First-principles data

Calculations on NiAs-type NbS (ε_[1-100] = -1.5%, uniaxial) with PBEsol yield a volume of 15.0 Å³/atom. In the lab, unstrained NbS (P63/mmc) shows a volume of 15.42 Å³/atom (diffraction).